First-principles data

monoclinic Y₃NiGe₃ in C2/m was studied in r²SCAN, where its Y 4d orbital occupancy per atom equals 2.1, its occupied Y 4d band centre relative to E_F equals -2.20 eV, its Ni 3d orbital occupancy per atom equals 8.9, its occupied Ni 3d band centre relative to E_F equals -1.89 eV, its Ge 4s orbital occupancy per atom equals 1.4 and its occupied Ge 4s band centre relative to E_F equals -8.74 eV.

Within r²SCAN, rhombohedral Zn₂Ga₄Al in R3̄m is found to have a R(450 nm) of 91 %, a R(550 nm) of 92 %, a R(633 nm) of 92 % and a R(650 nm) of 92 %.

Within r²SCAN, tetragonal CaMg₂Pt₂ in P4/mbm is found to have an imaginary part of the interband dielectric function at 3 eV of 9.9 and an imaginary part of the interband dielectric function at 5 eV of 5.3.

Within r2SCAN+rVV10, triclinic C₁₅H₁₃N₃O₂ in P1̄ is found to have a splitting of the top two valence bands of 0.09 eV.

monoclinic Na₂NiCl₂F₂ in C2/m was studied in r2SCAN+U, where its calculated bandgap equals 3.7 eV.

Measurements on Al2O3 (R-3c) find a volume of 8.50 Å³/atom (diffraction). Al2O3 in P21/c was studied in r²SCAN, where its volume equals 11 A^3/atom.

orthorhombic Y₂Mn₅B₄ in Fmmm was studied in r²SCAN, where its unscreened Drude plasma energy equals 2.44 eV, its smallest eigenvalue of the unscreened plasma frequency tensor equals 2.26 eV, its lowest bulk plasmon energy equals 15.34 eV, its total solar absorptance of an opaque surface equals 50 %, its daylight transmittance of a 10 nm film equals 28 % and its spectral width of the hyperbolic regime equals 0.00 eV.

Within r2SCAN+U, Ca2MnO4 in I4/mmm is found to have a magnetic moment of 0.0 μB per atom.

Within r²SCAN, tetragonal Pb₂ZrTiO₆ in I4mm is found to have a splitting of the top two valence bands of 0.50 eV.

Cs2GeCl4 in I4/mmm was studied in r2SCAN + SOC, where its valence-band spin splitting equals 0.00 meV, its valence-band spin-splitting strength α_v equals 0.00 eV Å, its conduction-band spin splitting Δ_c equals 0.00 meV and its conduction-band spin-splitting constant α equals 0.00 eV Å.

Within r²SCAN, hexagonal GdPdSb in P6₃mc is found to have a shear modulus of elasticity of 43.2 GPa, a Young modulus of 112 GPa, a lateral contraction ratio ν of 0.30, a crystal density of 9.32 g/cm³, a bulk modulus −V(∂P/∂V) of 89.7 GPa and an A_U of 0.29.

Within r²SCAN, trigonal Na₃LiZn₂H₈ in P3̄m1 is found to have a ΔE_f of -0.2 eV/atom.

Within r2SCAN+rVV10, triclinic CH₅N₅O₆PbS in P1̄ is found to have a density of states effective mass for electrons of 5.4 mₑ, an effective density of states at the conduction band edge at 300 K of 3.2e+20 per cm³, an energy distance from the lowest conduction band to the next of 0.05 eV, a hole mass of 8.3 mₑ, a hole density-of-states effective mass of 7.2 mₑ and an effective valence band density of states (300 K) of 4.8e+20 per cm³.

Within r2SCAN shifted to the HSE06 gap, NaScV2O7 in C2 is found to have a direct absorption onset at α = 1 μm⁻¹ of 4.75 eV, a calculated absorption onset energy minus bandgap of 0.04 eV, a direct absorption onset at α = 10 μm⁻¹ of 4.88 eV, a direct-transition absorption coefficient α(589 nm) of 0.00 per μm and an ideal solar cell efficiency for a 0.5 μm thick absorber with direct absorption only of 0.0 %.

Within r2SCAN+rVV10, SrLa5Se6 in C2/m is found to have a Sr 4d projected DOS at the Fermi level (states/eV per Sr atom) of 0.30, a La 5d projected DOS at the Fermi level (states/eV per La atom) of 0.84, a La 4f projected DOS at the Fermi level (states/eV per La atom) of 0.19 and a Se 4p projected DOS at the Fermi level (states/eV per Se atom) of 0.058.

monoclinic Ba₅Ca₂ in C2/c was studied in r²SCAN, where its volume equals 59 A^3/atom.

Within r2SCAN+U, SrUMoO6 in C2/c is found to have a nearest-neighbour Mo–O distance of 1.95 angstrom, a nearest-neighbour U–O distance of 2.05 angstrom and a nearest-neighbour Sr–O distance of 2.54 angstrom.

When C6H20CuN10 (P-1) is measured, the volume is 8.60 Å³/atom (296 K, diffraction). triclinic C₆H₂₀CuN₁₀ in P1̄ was studied in r2SCAN+rVV10, where its volume equals 8 A^3/atom.

trigonal CsNaNpF₆ in P3̄1c was studied in r2SCAN+U, where its neptunium site moment equals 2.58 μ_B.

Within r2SCAN+rVV10, triclinic CsIn₂PuI₆ in P1 is found to have a ΔE_f of -1.1 eV/atom.

hexagonal Sc₄GaC₂S in P6̄m2 was studied in r²SCAN, where its Bader partial charge averaged over Sc sites equals 1.71 e, its Bader partial charge averaged over Ga sites equals -1.08 e, its Bader partial charge averaged over C sites equals -2.20 e and its Bader partial charge averaged over S sites equals -1.38 e.

Within r²SCAN, tetragonal Er₂RuIn in P4/mmm is found to have a R(450 nm) of 49 %, a R(550 nm) of 48 %, a R(633 nm) of 51 % and a R(650 nm) of 52 %.

monoclinic Ba₂PdZn₂ in C2/m was studied in r²SCAN, where its Ba 5p orbital occupancy per atom equals 6.0, its occupied Ba 5p band centre relative to E_F equals -14.13 eV, its Pd 4d orbital occupancy per atom equals 9.7, its occupied Pd 4d band centre relative to E_F equals -2.89 eV, its Zn 3d orbital occupancy per atom equals 10 and its occupied Zn 3d band centre relative to E_F equals -7.43 eV.

Within r2SCAN+rVV10, monoclinic Ag₃MgCl₈ in C2/m is found to have a N(E_F) of 0.38 per eV per atom.